Computed values

| compound | symmetry | case | observed | theory | remark | result |
|---|---|---|---|---|---|---|
| lithium digermanate | Ccc2 | - | - | r²SCAN | - | bulk modulus K 70 GPa |
| tetragonal lithium metaborate | - | - | - | r²SCAN | - | electron DOS mass 0.537 m0; electron effective mass in the lightest direction 0.465 m0; largest principal value of the conduction-band effective mass tensor 0.58 m0; splitting between the lowest and next conduction bands at the conduction band minimum 1.03 eV; m*_DOS,h 4.676 m0; hole effective mass in the lightest direction 1.616 m0 |
| beta-stannous sulfide | Cmcm | - | SnS (orthorhombic, Pnma): hole mass 0.95 m_e (density-of-states) | r²SCAN | - | effective hole mass mh* along the direction of largest mass 0.60 m0; vertical energy spacing from the valence band edge to the next band below 1.59 eV; smallest vertical gap to the next band up among states near the conduction band edge 2.62 eV; closest approach in energy of the top valence band to the next lower band around the VBM 1.28 eV; average in-plane electron effective mass (r2SCAN) 0.82 m0 |
| Cs2NaSbF6 | Fm-3m | - | - | HSE | - | calculated smallest direct gap 5.71 eV |
| r-BN | R3m | - | optical gap 5.95 eV (3-layer polytype, 8 K, micro-photoluminescence) | HSE | - | calculated electronic band gap 5.55 eV |
| NaAsP2Se6 | R3 | - | - | at 0 K, r²SCAN | - | max. clamped EO coefficient rij 6.61 pm/V; max. n³r^S 146.2 pm/V; n³r^S/ε in the optimum orientation (ε ∥ applied field) 6.52 pm/V |
| TlBa2NbO6 | I4/m | - | - | r²SCAN | - | cell volume per atom 15.0 Å3/atom |
| Ca3GeSe4 | Pmn21 | - | - | r²SCAN+rVV10 | or more | largest principal value of the conduction-band effective mass tensor 50 m0; effective hole mass mh* along the direction of largest mass 50 m0 |
| anatase titanium(IV) oxide | - | - | TiO2 (I41/amd): exciton binding 0.18 eV (for the direct exciton, relative to the direct gap, at 20 K, by photoemission and ellipsometry, on an n-doped single crystal) | the Bethe-Salpeter equation (on r²SCAN's bands) | - | lowest singlet exciton binding energy from the Bethe–Salpeter equation 0.268 eV; E(first bright exciton) − E(S1) 0.000 meV; total oscillator strength of the first bright excitonic transition 3.15 per nm³; oscillator strength of the first bright exciton along its strongest polarization direction 4.7 per nm³; exciton singlet–triplet splitting 14.0 meV |
| Ba2ZnBr3Cl3 | P3 | - | - | HSE | - | calculated electronic band gap 4.67 eV |
| GaAlO3 | R3m | temperature: 300, carriers: electrons, doping: 19 | - | r²SCAN | - | CBM deformation potential E_def 8.1 eV; electronic dielectric constant supplied to AMSET 3.5; relative permittivity εr (static, AMSET input) 12.9; effective phonon energy for polar optical scattering 75 meV; longitudinal modulus used as AMSET input 376 GPa |
| Rb2LiPO4 | F-43m | - | - | r²SCAN | - | formation energy from the elements -2.41 eV atom⁻¹ |